Q: What does r2SCAN+D3(BJ) give for 1T-PtS2 (+1.5% biaxial strain in the (10-10) plane) (remark: without LO-TO splitting)?
A: The ω_max(Γ) is 342 1/cm.
As measured, PtS2 (P-3m1) has a highest zone-centre phonon of 343 cm⁻¹ (film, Raman).

Task: estimate the r2SCAN result for monoclinic Ti4PAsBiSb (P2/m) (remark: without LO-TO splitting).
Answer: ω_max(Γ) 436 1/cm

Q: What does r2SCAN give for rhombohedral FrCoF6 (R-3) (on the lattice of FrRhF6) (remark: without LO-TO splitting)?
A: The ω_max(Γ) is 869 1/cm.

Q: What does r2SCAN give for orthorhombic KCuSe (Cmcm) (remark: without LO-TO splitting)?
A: The ω_max(Γ) is 314 1/cm.

Task: estimate the MACE-MPA-0 (machine-learned potential) result for orthorhombic CuInSiO4 (Imma) (remark: without LO-TO splitting).
Answer: ω_max(Γ) 907 1/cm

Task: estimate the PBEsol result for MgAg2SiS4 (P-42m) (remark: without LO-TO splitting).
Answer: ω_max(Γ) 488 1/cm

Q: What does r2SCAN give for chalcopyrite ZnSiP2 (I-42d) (remark: without LO-TO splitting)?
A: The ω_max(Γ) is 487 1/cm.
As measured, it has a highest zone-centre phonon of 494 cm⁻¹ (optical phonon spectroscopy).

Task: estimate the HSE06 result for tetragonal Ti2Mo2Ru (I4/mmm) (remark: without LO-TO splitting).
Answer: ω_max(Γ) 355 1/cm

Q: What does r2SCAN give for SrGeAs2O8 (C2/m) (on the lattice of BaGeAs2O8) (remark: without LO-TO splitting)?
A: The ω_max(Γ) is 927 1/cm.

Q: What does N12 give for Mg2Hg3Se3Te2 (R3m) (+3% biaxial strain in the (0001) plane) (remark: without LO-TO splitting)?
A: The ω_max(Γ) is 300 1/cm.

Q: What does r2SCAN give for tetragonal Ni4NbV3 (I4/mmm) (remark: without LO-TO splitting)?
A: The ω_max(Γ) is 333 1/cm.

Task: estimate the HSE12s result for CsCl-type CoSi (remark: without LO-TO splitting).
Answer: ω_max(Γ) 275 1/cm
When CoSi (B20 cubic, P213) is measured, the highest zone-centre phonon is 423.4 cm⁻¹ (single crystal, 40 K, inelastic neutron scattering).

Q: What does r2SCAN+D3(BJ) give for trigonal CsGeSbI6 (P312) (remark: without LO-TO splitting)?
A: The ω_max(Γ) is 164 1/cm.

Q: What does MACE-MPA-0 (machine-learned potential) give for trigonal BaScCu2Si2 (P-3m1) (remark: without LO-TO splitting)?
A: The ω_max(Γ) is 260 1/cm.

Task: estimate the HSEsol result for hexagonal KIF2 (P63/mmc) (-1.5% biaxial strain in the (10-10) plane) (remark: without LO-TO splitting).
Answer: ω_max(Γ) 494 1/cm

Q: What does r2SCAN give for CuNiO2 (C2/m) (-0.5% biaxial strain in the (001) plane) (remark: doubtful; without LO-TO splitting)?
A: The ω_max(Γ) is 546 1/cm.

Task: estimate the PET-MAD-S 1.6 (machine-learned potential) result for A15 Nb3Au (+1% biaxial strain in the (110) plane, other dimensions held) (remark: without LO-TO splitting).
Answer: ω_max(Γ) 263 1/cm

Q: What does PBEsol give for tetragonal PtCuGa4 (P4/mmm) (remark: without LO-TO splitting)?
A: The ω_max(Γ) is 215 1/cm.

Q: What does MACE-MPA-0 (machine-learned potential) give for RbBiIn2I6 (R3) (remark: without LO-TO splitting)?
A: The ω_max(Γ) is 103 1/cm.

Task: estimate the PBEsol result for Hf3ZrN2 (Amm2) (on the lattice of ZrTi3N2) (remark: without LO-TO splitting).
Answer: ω_max(Γ) 796 1/cm

Task: estimate the PBEsol result for rhombohedral Ca2RhZn3 (R-3m) (remark: without LO-TO splitting).
Answer: ω_max(Γ) 218 1/cm

Q: What does PBEsol give for monoclinic Pd2InF8 (C2/m) (remark: without LO-TO splitting)?
A: The ω_max(Γ) is 584 1/cm.

Q: What does PBEsol give for orthorhombic TaPd2 (Immm) (-0.75% biaxial strain in the (100) plane) (remark: without LO-TO splitting)?
A: The ω_max(Γ) is 215 1/cm.

Q: What does PBEsol give for trigonal Y2ZrRh3 (P-3m1) (remark: without LO-TO splitting)?
A: The ω_max(Γ) is 190 1/cm.

Q: What does SevenNet-0 (machine-learned potential) give for tetragonal FeCo2NiN (P4/mmm) (on the lattice of FeCo2PdN) (remark: without LO-TO splitting)?
A: The ω_max(Γ) is 491 1/cm.

Q: What does MACE-MPA-0+D3(BJ) (machine-learned potential) give for orthorhombic ZnBiI (Cmcm) (+0.8% uniaxial strain along [001]) (remark: without LO-TO splitting)?
A: The ω_max(Γ) is 170 1/cm.

Q: What does HSE06 give for Sr2H2O2ClBr (P3m1) (remark: without LO-TO splitting)?
A: The ω_max(Γ) is 3819 1/cm.

Q: What does MACE-MPA-0 (machine-learned potential) give for trigonal Mg9CdIn2 (P-3m1) (remark: without LO-TO splitting)?
A: The ω_max(Γ) is 215 1/cm.

Q: What does PBEsol give for monoclinic MgPb2SnS4 (P2/m) (remark: without LO-TO splitting)?
A: The ω_max(Γ) is 242 1/cm.

Task: estimate the HSE06+D3(BJ) result for triclinic GaBr2I (P-1) (at 2 GPa) (remark: without LO-TO splitting).
Answer: ω_max(Γ) 326 1/cm

Task: estimate the PBEsol result for chalcopyrite CdGeAs2 (I-42d) (+3% uniaxial strain along [110], other dimensions held) (remark: without LO-TO splitting).
Answer: ω_max(Γ) 251 1/cm
Experiment gives unstrained CdGeAs2 (I-42d) a highest zone-centre phonon of 273.7 cm⁻¹ (room-temperature micro-Raman).

Q: What does r2SCAN give for AgGaSnO4 (I-4) (on the lattice of AgScSnO4) (remark: without LO-TO splitting)?
A: The ω_max(Γ) is 749 1/cm.